Simulation summary

Q: What does PBEsol give for Na2Be(CN2)2 (space group Pn-3m)?
A: The total magnetic moment per atom is 0.0 Bohr magnetons per atom.

Q: What does a learned potential, at 300 K with vibrations, on a structure that the potential relaxed and DFT didn't give for BaAu4Ge12 (space group Im-3)?
A: The volume at room temperature from a machine-learned potential including vibrational effects is 20.09 Å³ per atom.

Task: estimate the r2SCAN result for Ta4VC5 (space group I4/m).
Answer: density ρ 12.81 g/cm3 and density of states at the Fermi level 0.34 per eV per atom

Task: estimate the PBEsol result for PtCd3 (space group I4/mmm).
Answer: electron–phonon coupling constant times mean square phonon energy 35 meV² and logarithmically averaged phonon energy ħω_log 8.7 meV

Task: estimate the r²SCAN+rVV10 result for monoclinic Pb3(PO4)2.
Answer: pressure derivative of the average refractive index (dn/dP) 19.23 10⁻³ per GPa, largest stress-optical coefficient 20.6 per TPa, maximum acousto-optic figure of merit M_2 for longitudinal waves 30.36 10⁻¹⁵ s³/kg and max. Brillouin FOM (n⁷p²/ρv) 402.5 10⁻⁹ m² s/kg

Task: estimate the r2SCAN result for Ca2PI (space group R-3m).
Answer: calculated electronic band gap 2.0 eV

Q: What does r2SCAN give for NiP (space group Pbca)?
A: The total magnetic moment per atom is 0.0 Bohr magnetons per atom.

Q: What does r2SCAN give for ZrReH6 (space group R3m)?
A: The density ρ is 6.54 g/cm3, the decomposition energy ΔE_d (compound minus competing phases) is 155 meV atom⁻¹, the cohesive energy (E_coh) is 3.49 eV atom⁻¹ and the density of states at the Fermi level is 0.21 per eV per atom.

Task: estimate the r²SCAN+rVV10 result for Ag3TeI (space group Pmmn).
Answer: density ρ 6.24 g/cm3, cohesive energy (E_coh) 2.76 eV atom⁻¹ and density of states at the Fermi level 0.01 per eV per atom

As measured, RbAu (CsCl type, Pm-3m) has a density of 6.78 g/cm³.
Q: What does r2SCAN give for RbAu (space group Fm-3m)?
A: The density ρ is 5.57 g/cm3 and the cohesive energy (E_coh) is 2.33 eV atom⁻¹.

Task: estimate the anisotropic Eliashberg theory in PBEsol result for CaZrHg6 (space group Fm-3m).
Answer: anisotropic Eliashberg T_c 1.9 K

Task: estimate the r²SCAN, harmonic result for Ta4N5 (space group I4/m).
Answer: softest optical mode frequency at the Γ point (r2SCAN, negative for an unstable mode) 107 cm-1, highest Γ-point phonon frequency without LO-TO splitting (r2SCAN) 693 cm-1, r2SCAN frequency of the softest cell-doubling mode (imaginary shown as negative) 79 cm-1, largest imaginary phonon frequency (r2SCAN, given as negative, 0 if none) 0 cm-1, maximum phonon wavenumber at the r2SCAN level 718 cm-1 and mean phonon wavenumber at the r²SCAN level 371 cm-1

Task: estimate the r2SCAN result for ThRh2B2C (space group I4/mmm).
Answer: r2SCAN electron-phonon resistivity at room temperature in the lowest-resistivity direction 11.67 μΩ-cm, r2SCAN electrical resistivity anisotropy ratio (max/min) 1.23, r2SCAN electron-phonon resistivity at 77 K in the Ziman approximation 1.71 μΩ-cm, phonon-limited temperature coefficient of resistivity α (r2SCAN, 300 K) 0.414 % per K, Drude momentum relaxation time at room temperature calculated with r²SCAN 19.1 fs and plasma energy ħω_p (r2SCAN) 4.39 eV

Q: What does r2SCAN give for CaPdBN (space group P4/nmm)?
A: The enthalpy of formation is -1.0 eV atom⁻¹.

When Na2NiO2 (Cmc21) is measured, the volume is 11.84 Å³/atom (diffraction).
Q: What does r²SCAN+rVV10 give for Na2NiO2 (space group Immm)?
A: The V/N is 12 Å³ per atom.

Task: estimate the r2SCAN result for Na2ZnSnS4 (space group I-4).
Answer: V/N 25 Å³ per atom